{"compound": "FeGaSi", "space_group": "F-43m", "system": "on the lattice of FeGaGe", "method": "r2SCAN", "degree of spin polarisation around EF [%]": -19.90, "largest local spin magnetic moment μ_spin [μB]": 1.974}
{"compound": "Li2TlAsCl6", "space_group": "R-3, no. 148", "method": "r2SCAN", "average volume per atom [A^3/atom]": 26.8}
{"compound": "V2Tl", "space_group": "I4/mmm, no. 139", "method": "HISS", "bulk modulus B0 [GPa]": 157}
{"compound": "cubic Ni4N", "method": "r2SCAN+SOC", "net magnetic moment μ [μ_B/atom]": 0.39}
{"compound": "CsYIn2Br6", "space_group": "R3, no. 146", "method": "WC", "remark": "without LO-TO splitting", "highest optical phonon frequency at Γ [1/cm]": 184}
{"compound": "Ba2TaSnO6", "space_group": "P4/mmm, no. 123", "method": "MACE-MPA-0 (machine-learned potential)", "C44 [GPa]": 66.91, "isotropic Poisson ratio (VRH)": 0.210, "polycrystalline longitudinal elastic wave velocity vl [km s⁻¹]": 5.131, "polycrystalline shear wave velocity [km s⁻¹]": 3.109, "θD from elastic constants [K]": 414.4}
{"compound": "CuSnBi", "space_group": "F-43m, no. 216", "system": "pressure: 4.5 GPa", "method": "r2SCAN", "average volume per atom [A^3/atom]": 22.9}
{"compound": "Nb4Mn", "space_group": "I4/m, no. 87", "method": "PET-MAD-S 1.6 (machine-learned potential)", "remark": "without LO-TO splitting", "highest optical phonon frequency at Γ [1/cm]": 245}
{"compound": "C2H2O4", "space_group": "P21/c, no. 14", "system": "pressure: 2 GPa", "method": "rVV10", "calculated band-gap energy [eV]": 3.12}
{"compound": "In7P2As2Sb3", "space_group": "R3m, no. 160", "method": "BEEF-vdW", "remark": "doubtful: it includes the strain energy of another functional's geometry", "formation energy per atom [eV atom⁻¹]": -0.11}
{"compound": "Ta2WTi", "space_group": "Fm-3m, no. 225", "method": "HSE06", "formation energy per atom [eV atom⁻¹]": 0.01}
{"compound": "In4AlGaP2As4", "space_group": "Cm", "system": "+1.5% biaxial strain in the (001) plane", "method": "PET-MAD-S 1.6+D3(BJ) (machine-learned potential)", "E_strain [meV per atom]": 4.632, "average in-plane stress (tensile positive) [GPa]": 1.931}
{"compound": "Ga2S3", "space_group": "Imm2, no. 44", "system": "+1% biaxial strain parallel to (001)", "method": "PBEsol", "E_strain [meV per atom]": 0.810, "average in-plane stress (tensile positive) [GPa]": 0.749}
{"compound": "ordered Sr0.5Ca0.5AgP", "space_group": "P-3m1, no. 164", "method": "TM", "calculated direct gap Eg,dir [eV]": 0.358}
{"compound": "Rb2AuF", "space_group": "R-3m, no. 166", "method": "r2SCAN", "me* [m0]": 0.46}
{"compound": "HfPd2O6", "space_group": "P-31m", "method": "MACE-MPA-0 (machine-learned potential)", "average volume per atom [A^3/atom]": 11.6}
{"compound": "Ni3Al", "space_group": "Fm-3m, no. 225", "method": "PET-OMat-S (machine-learned potential)", "average volume per atom [A^3/atom]": 11.3}
{"compound": "A15 V3Al", "system": "-0.75% [110] uniaxial strain", "method": "MACE-MPA-0 (machine-learned potential)", "minimum optical phonon frequency ω_min at the Γ point (imaginary modes negative) [1/cm]": 80.62}
{"compound": "GaAl2N3", "space_group": "Imm2, no. 44", "system": "-2% biaxial strain parallel to (001)", "method": "r2SCAN", "calculated band-gap energy [eV]": 3.71, "observed": "GaAl2N3 (alloy, P63mc): band gap 4.87 eV (film, optical transmittance and reflectance)"}
{"compound": "Pb3Ge5", "space_group": "R3m, no. 160", "system": "in the unit cell of Sn3Ge5", "method": "HSE06", "DOS within ~0.2 eV of EF [states/eV per atom]": 0.160}
{"compound": "V3RuN", "space_group": "Pm-3m, no. 221", "method": "PBEsol+DMFT", "highest long-lived on-site d-electron moment in the paramagnetic (PM) phase [μB]": 0.219, "max. d-shell μ_inst [μB]": 1.837, "effective mass enhancement": 1.329}
{"compound": "Ca2Cu2SbAs", "space_group": "Imma", "method": "PBEsol", "formation energy per atom [eV atom⁻¹]": -0.70}
{"compound": "Cd4Zn2Se3STe2", "space_group": "C2", "method": "LDA", "calculated band-gap energy [eV]": 0.27}
{"compound": "ordered W0.5Mo0.5Ru2Rh", "space_group": "Amm2, no. 38", "method": "PET-OMAD-S (machine-learned potential)", "bulk modulus B0 [GPa]": 295}